{"formula": "Pd3In", "sg": "#221", "case": "-1% uniaxial strain along [001]", "xc": "DFT-r2SCAN", "remark": "without LO-TO splitting", "top zone-centre optical mode [cm-1]": 198}
{"formula": "α-V2O5", "case": "+3% biaxial strain in the (100) plane, other dimensions held", "xc": "DFT-r2SCAN", "remark": "without LO-TO splitting", "top zone-centre optical mode [cm-1]": 1057, "lab value": "unstrained V2O5 (Pmmn): highest zone-centre phonon = 992 cm⁻¹ (Raman spectroscopy)"}
{"formula": "TiSnTe4", "sg": "P3m1", "xc": "r2SCAN+D3(BJ)", "remark": "without LO-TO splitting", "top zone-centre optical mode [cm-1]": 237}
{"formula": "In5P2AsSb2", "sg": "#119", "xc": "PET-MAD-S 1.6 (machine-learned potential)", "remark": "without LO-TO splitting", "top zone-centre optical mode [cm-1]": 303}
{"formula": "CsNa2CuO2", "sg": "#139", "xc": "DFT-PBEsol", "remark": "without LO-TO splitting", "top zone-centre optical mode [cm-1]": 603}
{"formula": "CuAlSe2", "sg": "#84", "xc": "DFT-HSE06", "remark": "without LO-TO splitting", "top zone-centre optical mode [cm-1]": 440}
{"formula": "CdI2-type VI2", "sg": "P-3m1", "xc": "rVV10", "remark": "without LO-TO splitting", "top zone-centre optical mode [cm-1]": 189}
{"formula": "MgCd2S2Te", "sg": "#156", "case": "+4.5% biaxial strain in the (0001) plane, other dimensions held", "xc": "DFT-HSE06", "remark": "without LO-TO splitting", "top zone-centre optical mode [cm-1]": 287}
{"formula": "Ba2SrPbSe4", "sg": "#10", "xc": "DFT-PBEsol", "remark": "without LO-TO splitting", "top zone-centre optical mode [cm-1]": 143}
{"formula": "ZrNi2Si2", "sg": "#139", "case": "-0.75% biaxial strain in the (110) plane", "xc": "DFT-PBEsol", "remark": "without LO-TO splitting", "top zone-centre optical mode [cm-1]": 510}
{"formula": "InGa3Te3Se", "sg": "#156", "case": "-0.75% biaxial strain in the (0001) plane", "xc": "rVV10", "remark": "without LO-TO splitting", "top zone-centre optical mode [cm-1]": 269}
{"formula": "La3AuGa2", "sg": "P4/mmm", "xc": "DFT-PBEsol", "remark": "without LO-TO splitting", "top zone-centre optical mode [cm-1]": 134}
{"formula": "Ag4CuSi", "sg": "#123", "xc": "DFT-PBEsol", "remark": "without LO-TO splitting", "top zone-centre optical mode [cm-1]": 268}
{"formula": "W2Mo2Si7Ge", "sg": "#107", "case": "at 1.5 GPa", "xc": "DFT-PBEsol", "remark": "without LO-TO splitting", "top zone-centre optical mode [cm-1]": 436}
{"formula": "cristobalite-type GeO2", "sg": "#92", "case": "+3% biaxial strain in the (110) plane", "xc": "DFT-PBEsol", "remark": "without LO-TO splitting", "top zone-centre optical mode [cm-1]": 916, "lab value": "unstrained GeO2 (rutile-type, P42/mnm): highest zone-centre phonon = 873 cm⁻¹ (300 K, micro-Raman spectroscopy)"}
{"formula": "Y2O2Se", "sg": "#164", "xc": "DFT-r2SCAN", "remark": "without LO-TO splitting", "top zone-centre optical mode [cm-1]": 465}
{"formula": "GdSnN", "sg": "#129", "xc": "DFT-HSE06", "remark": "without LO-TO splitting", "top zone-centre optical mode [cm-1]": 525}
{"formula": "In4NAs3", "sg": "#38", "xc": "DFT-PBEsol", "remark": "without LO-TO splitting", "top zone-centre optical mode [cm-1]": 434}
{"formula": "NbIr2", "sg": "#139", "xc": "vdW-DF3-opt1", "remark": "without LO-TO splitting", "top zone-centre optical mode [cm-1]": 181}
{"formula": "FeAuF6", "sg": "#148", "case": "-0.8% biaxial strain in the (10-10) plane", "xc": "DFT-r2SCAN", "remark": "without LO-TO splitting", "top zone-centre optical mode [cm-1]": 514}
{"formula": "SnGe", "sg": "P3m1", "case": "at 4.5 GPa", "xc": "PET-OMat-S (machine-learned potential)", "remark": "without LO-TO splitting", "top zone-centre optical mode [cm-1]": 247}
{"formula": "YCuSn", "sg": "#186", "xc": "HISS", "remark": "without LO-TO splitting", "top zone-centre optical mode [cm-1]": 203}
{"formula": "CaRhN", "sg": "#123", "xc": "PET-MAD-S 1.6 (machine-learned potential)", "remark": "without LO-TO splitting", "top zone-centre optical mode [cm-1]": 816}
{"formula": "Ta5NbC4", "sg": "#83", "case": "at 1.5 GPa", "xc": "DFT-PBEsol", "remark": "without LO-TO splitting", "top zone-centre optical mode [cm-1]": 569}
{"formula": "YNi4Al", "sg": "#65", "xc": "DFT-PBEsol", "remark": "without LO-TO splitting", "top zone-centre optical mode [cm-1]": 404}
{"formula": "BaScGeF", "sg": "#129", "xc": "DFT-HSE06", "remark": "without LO-TO splitting", "top zone-centre optical mode [cm-1]": 254}
{"formula": "HfTiSi", "sg": "#129", "xc": "DFT-PBEsol", "remark": "without LO-TO splitting", "top zone-centre optical mode [cm-1]": 366}
{"formula": "TlHSe", "sg": "#2", "xc": "HSE06+D3(BJ)", "remark": "without LO-TO splitting", "top zone-centre optical mode [cm-1]": 4264}
{"formula": "Co2Al2Ge", "sg": "P-3m1", "xc": "DFT-HSE06", "remark": "without LO-TO splitting", "top zone-centre optical mode [cm-1]": 381}
{"formula": "BaSnO3", "sg": "#63", "xc": "DFT-PBEsol", "remark": "without LO-TO splitting", "top zone-centre optical mode [cm-1]": 776, "lab value": "BaSnO3 (cubic perovskite, Pm-3m): highest zone-centre phonon = 723 cm⁻¹ (single crystal, LO3 mode, flux-grown, far-IR spectroscopy)"}
{"formula": "TiPt2S5Se", "sg": "#156", "xc": "rVV10", "remark": "without LO-TO splitting", "top zone-centre optical mode [cm-1]": 324}
{"formula": "Cd2SeTe", "sg": "#31", "xc": "DFT-r2SCAN", "remark": "without LO-TO splitting", "top zone-centre optical mode [cm-1]": 180}